Task: estimate the r2SCAN+rVV10 result for AlHSe (Pnnm).
Answer: density 3.15 g cm⁻³, formation energy with respect to competing phases 29 meV atom⁻¹ and cohesive energy (E_coh) 3.48 eV/atom

Q: What does r²SCAN give for diaspore-type GaO(OH)?
A: The formation energy per atom is -1.72 eV/atom.
Experiment gives it a formation enthalpy of -705.1 kJ/mol (powder, from solubility measurements and heat-capacity entropy).

Task: estimate the r²SCAN result for monoclinic lithium lead lutetium oxide LiPbLuO4 (Cc).
Answer: density 8.90 g cm⁻³ and cohesive energy (E_coh) 5.08 eV/atom

Task: estimate the r2SCAN+rVV10 result for hexagonal titanium fluoride TiF3 (P6_3/mcm).
Answer: formation energy per atom -3.43 eV/atom
Measurements on TiF3 (R-3c) find a formation enthalpy of -343.1 kcal/mol (298 K).

Task: estimate the HSE06 result for hexagonal lutetium gallium oxide LuGaO3 (P6_3/mmc).
Answer: V/N 12.0 Å³/atom

Task: estimate the PBE result for orthorhombic potassium copper vanadium sulfide K2CuVS4 (Fddd).
Answer: calculated Eg 0.90 eV

Task: estimate the r2SCAN's bands with HSE06's correction to the gap (with spin-orbit coupling) result for rhombohedral intermetallic CsRb2Au3Bi2 (R-3m) (temperature: 300, doping: 20).
Answer: calculated signed energy gap Eg including SOC (negative for overlapping bands) 1.17 eV

Q: What does r2SCAN+rVV10 give for glaserite-type K3LuV2O8?
A: The formation energy per atom is -2.83 eV/atom.

Task: estimate the r2SCAN+U result for monoclinic cesium rubidium chromium oxide Cs2RbCrO4 (P2_1).
Answer: V/N 22.4 Å³/atom

Task: estimate the PBEsol result for monoclinic lanthanum beryllium hydride LaBe2H7 (P2_1).
Answer: formation energy per atom -0.26 eV/atom

Q: What does r2SCAN+rVV10 give for trigonal cobalt iron telluride CoFeTe2 (P-3m1)?
A: The calculated Eg is 0.00 eV.

Q: What does r2SCAN+rVV10 give for orthorhombic barium bismuth indium telluride Ba2BiInTe5 (Cmc2_1)?
A: The formation energy per atom is -1.18 eV/atom.

Q: What does r2SCAN+rVV10 give for tetragonal niobium nitride Nb4N5 (I4/m)?
A: The density is 7.28 g cm⁻³, the formation energy with respect to competing phases is 29 meV atom⁻¹, the cohesive energy (E_coh) is 6.97 eV/atom and the N(EF) is 0.19 per eV per atom.

Q: What does r2SCAN+U give for cubic tungsten chloride WCl3 (Pm-3m)?
A: The highest magnetic moment on any atom is 1.90 μB, the volume magnetization μ0M is 0.00 T and the energetic preference for ferromagnetism over the lowest-lying alternative ordering is -171.1 meV per magnetic atom.

Q: What does HSE06 give for cubic rhodium fluoride RhF6 (Im-3m)?
A: The calculated Eg is 3.08 eV.

Q: What does r²SCAN give for MgAl2O4 spinel (Fd-3m)?
A: The electronic dielectric permittivity εel (r2SCAN meta-GGA) is 2.90.
As measured, it has an electronic permittivity of 3 (from n squared).

Task: estimate the PBE result for cubic intermetallic MgRh2Cu (Fm-3m).
Answer: formation energy per atom -0.12 eV/atom

Task: estimate the r²SCAN result for TiNiAl (P-62m).
Answer: shear elastic modulus 77.9 GPa and Young modulus 201 GPa

Task: estimate the PBE result for tetragonal rubidium lithium strontium hydride RbLi2SrH5 (P4/mmm).
Answer: V/N 14.0 Å³/atom

Q: What does r²SCAN give for orthorhombic chromium iridium boride Cr2Ir3B4 (Cmmm)?
A: The compression modulus is 280 GPa.

Q: What does r²SCAN give for hexagonal Lu3CuSiS7 (P6_3)?
A: The electronic dielectric permittivity εel (r2SCAN meta-GGA) is 6.96.

Task: estimate the r2SCAN+U result for tetragonal CrOF (P4_2/m).
Answer: calculated Eg 1.77 eV

Q: What does HSE06 give for monoclinic cesium tungsten technetium arsenide CsWTc2As3 (P2_1/m)?
A: The calculated Eg is 0.40 eV.

Task: estimate the r2SCAN+U result for orthorhombic barium iron fluoride BaFeF4 (Cmc2_1).
Answer: density 4.89 g cm⁻³ and formation energy with respect to competing phases -4 meV atom⁻¹
Measurements on it find a density of 4.74 g/cm³.

Task: estimate the r²SCAN result for O'3-NaNiO2 (C2/m).
Answer: current spin polarization along the optimal direction 0.0 %, maximum altermagnetic spin splitting 0.00 eV and average altermagnetic spin splitting 0.000 eV

Task: estimate the a study of an altermagnet's splitting in HSE06 (with r2SCAN+U's k-mesh correction) result for tetragonal iron osmium oxide FeOsO4 (I4_1md) (remark: from a coarse k-mesh).
Answer: average altermagnetic splitting ⟨ΔE⟩ from HSE06 0.167 eV

Task: estimate the r2SCAN+U result for orthorhombic magnesium nickel iron oxide MgNiFeO4 (Imma).
Answer: magnetization M 0.00 μ_B/atom

Task: estimate the PBE0 result for Rb2GeF6 (P-3m1).
Answer: calculated Eg 9.33 eV

Q: What does r²SCAN give for La2C2Te (C2/m)?
A: The V/N is 23.8 Å³/atom.

Task: estimate the r2SCAN+rVV10 result for monoclinic copper chloride CuCl2 (Cc).
Answer: formation energy per atom -0.77 eV/atom
Experimentally, CuCl2 (C2/m) has a formation enthalpy of -220.1 kJ/mol (298 K).

Task: estimate the r2SCAN+U result for triclinic yttrium manganese oxide Y2Mn3O6 (P-1).
Answer: highest magnetic moment on any atom 4.17 μB, volume magnetization μ0M 0.00 T and energetic preference for ferromagnetism over the lowest-lying alternative ordering -51 meV per magnetic atom

Task: estimate the r2SCAN+U result for rhombohedral nickel chromium oxide NiCrO3 (R3c).
Answer: calculated Eg 0.00 eV